Calculated properties

Crystal	Symmetry	System	Functional	Remark	Result	measured
Pt5SiSb	#123	(1 0 1) facet	r2SCAN meta-GGA	-	specific surface energy 1.3 J/m²	-
Ti5HgB8	#187	-	r2SCAN meta-GGA	-	intraband plasma energy at the r2SCAN level 2.71 eV; r2SCAN resistivity of a square wire of width 8 nm at 300 K 28.8 μΩ·cm; Ziman resistivity ρe-ph at T = 77 K (r²SCAN) 2.27 μΩ·cm; electron transport lifetime τtr at 300 K (Drude model, r2SCAN) 32.8 fs; phonon-limited temperature coefficient of resistivity α (r2SCAN, 300 K) 0.422 % per K; ρ_max/ρ_min over crystal directions in r2SCAN 18.23	-
Cd3V2O8 (cadmium orthovanadate)	#14	temperature: 300	r2SCAN meta-GGA	-	relative weight of four-phonon processes in the scattering of heat-conducting phonons at 300 K (r2SCAN Boltzmann transport) 23.4 %; thermal-conductivity-weighted median phonon mean free path at 300 K from r2SCAN BTE calculations 5.6 nm	-
BeB11C3	#8	-	r2SCAN meta-GGA	-	ΔEf -0.1 eV atom⁻¹	-
TaC	P63/mmc	-	r2SCAN meta-GGA	-	V/N 11 Å³/atom	TaC (Fm-3m): volume 11.04 Å³/atom (diffraction)
Ba2Sn	#62	(1 0 0) facet	r2SCAN+rVV10	-	specific surface energy 0.6 J/m²	-
Li5Ti10VO20	I-4	-	r2SCAN meta-GGA	-	V/N 10 Å³/atom	-
BiSnSe3	R3m	-	r2SCAN+rVV10	-	ΔEf -0.4 eV atom⁻¹	-
LiAlO2 (lithium metaaluminate)	#230	-	r2SCAN, of the electrons alone, at long wavelengths	-	optical anisotropy Δn 0.000; optical index n 1.534	LiAlO2 (orthorhombic, Pna21): refractive index 1.604 (at 589 nm, least principal value)
Pb2WO5	#12	temperature: 900, bands: hse06, carriers: electrons, doping: 19	phonons at Γ and the response to a field (r2SCAN+U)	-	relative permittivity εr (static, AMSET input) 18.1; ħω_po 28 meV	-
LiAlAs2	#29	(2 1 1) facet	r2SCAN meta-GGA	-	specific surface energy 0.5 J/m²	-
FeNiPd2	#123	-	DFT (PBEsol)	-	smallest principal value of the phonon-limited resistivity tensor at 300 K 2.87 μΩ·cm; average transport spin polarization P (phonon scattering only) 90 %; magnitude of the mean phonon-limited current spin polarization 90 %; max. current spin polarization P_max over all directions (e–ph scattering only) 90 %	-
InSe (indium monoselenide)	#187	-	HSE06+D3	-	ΔEf -0.6 eV atom⁻¹	InSe (R3m): formation enthalpy -118 kJ/mol, or -0.611 eV per atom (at 298 K)
CsInO	#69	-	r2SCAN meta-GGA	-	magnetization M 0.0 μB per atom	-
Ba3ScN3	Cmce	-	r2SCAN meta-GGA	-	ρ_calc 5.69 g/cc; cohesive energy of the solid 4.45 eV atom⁻¹	-
M-type yttrium tantalate	-	-	HSE06 hybrid DFT	-	calculated smallest direct band-gap energy Eg,dir 5.91 eV	band gap 5.0 eV (transmittance)
Y3InTe6	#146	-	r2SCAN meta-GGA	-	B0 46 GPa	-
NaLiBeF4	#62	-	r2SCAN meta-GGA	-	V/N 11 Å³/atom	-
CsHgAlTe3	#14	temperature: 300	r2SCAN meta-GGA	-	lattice contribution to the thermal conductivity at 300 K, maximized over direction (Boltzmann equation, r2SCAN functional) 0.35 W m-1 K-1; r2SCAN-BTE orientationally averaged lattice thermal conductivity at 300 K in the isotopically pure limit 0.22 W m-1 K-1; relative weight of four-phonon processes in the scattering of heat-conducting phonons at 300 K (r2SCAN Boltzmann transport) 17.0 %; thermal-conductivity-weighted median phonon mean free path at 300 K from r2SCAN BTE calculations 10.0 nm; BTE-calculated LTC along the a axis at 300 K using r2SCAN 0.19 W m-1 K-1; BTE-calculated b-direction phonon thermal conductivity κph at 300 K in r2SCAN 0.14 W m-1 K-1	-
CsTlCu2Ge2Se6	#103	(1 0 0) facet	r2SCAN meta-GGA	-	specific surface energy 0.1 J/m²	-
Ag2HgGeS4	#121	temperature: 900, bands: hse06, carriers: holes, doping: 19	r2SCAN's bands fitted to HSE06's (with spin-orbit coupling)	-	input bandgap (HSE06+SOC) 1.21 eV	-
KSrPb2Hf2TiTaS12	Pm	-	Meep, on r2SCAN with the gap of HSE06	-	extinction ratio of the wire grid at 248 nm 52.1 dB; wire-grid polarizer transmittance at 248 nm 42 %	-
TiIrSn	F-43m	-	r2SCAN meta-GGA	-	ρ_calc 10.14 g/cc; ΔE vs. competing phases 59 meV atom⁻¹; cohesive energy of the solid 5.69 eV atom⁻¹; D(EF) 0.86 per eV per atom	-
Ac2Cu2O5	Pbam	-	r2SCAN+U, quasi-harmonic to first order	-	directionally averaged coefficient of linear thermal expansion αL at 300 K from r2SCAN+U 12.7 ppm/K; mean linear thermal expansion coefficient from 300 to 1000 K calculated with r2SCAN+U 13.8 ppm/K; average Grüneisen parameter at 300 K (r2SCAN+U) 1.93; αK_T at 300 K from r²SCAN+U 5.07 MPa/K	-
CsBaSb	#189	-	HSE06 hybrid DFT	-	calculated band-gap energy 1.0 eV	-
Mn3Te	Pmmn	double counting: fixed, bands: r2scan, kelvin: 600	r2SCAN+DMFT at 600 K with a fixed double counting, paramagnetic, with an assumed rate for phonons	-	electrical resistivity at 600 K from dynamical mean-field theory 358 μΩ·cm; paramagnetic DMFT Seebeck coefficient at 600 K -7 μV K⁻¹	-
BeMoOF4	P4/n	-	r2SCAN+U+rVV10	-	rigidity modulus 48.9 GPa; Young's modulus (Y) 117 GPa	-
NaIrSe2	P63/mmc	(0001) surface	r2SCAN+rVV10	-	VBM depth below vacuum 2.1 eV	-
KZnGa3P4	P3m1	-	HSE06 hybrid DFT	k-mesh untested	phonon thermal conductivity along a at 300 K from the BTE with HSE06 force constants 9.72 W m-1 K-1; lattice thermal conductivity along the b axis at 300 K from the Boltzmann transport equation with HSE06 9.72 W m-1 K-1; BTE-predicted c-direction phonon thermal conductivity κph at 300 K in HSE06 1.43 W m-1 K-1; average lattice thermal conductivity without isotope scattering at 300 K from the Boltzmann transport equation using HSE06 7.20 W m-1 K-1; maximum directional lattice thermal conductivity κ_lat at T = 300 K (BTE with HSE06 force constants) 9.72 W m-1 K-1	-
Pb3Bi2Te6	#12	-	r2SCANh	-	calculated band-gap energy 1.1 eV	-
Na4ZnGa12P10	#217	(1 1 0) facet	r2SCAN meta-GGA	-	specific surface energy 0.7 J/m²	-
Bi6TeO12	#148	temperature: 900, carriers: electrons, doping: 19	r2SCAN meta-GGA	-	ratio of the maximum n-type power factor along the best axis to the worst-axis power factor at the same carrier concentration (AMSET, 900 K) 1.9; maximum figure of merit zT under electron doping at 900 K using an assumed lattice thermal conductivity 0.20; electron deformation potential 2.8 eV; ε∞ (AMSET input) 5.5; relative permittivity εr (static, AMSET input) 25.9; ħω_po 50 meV	-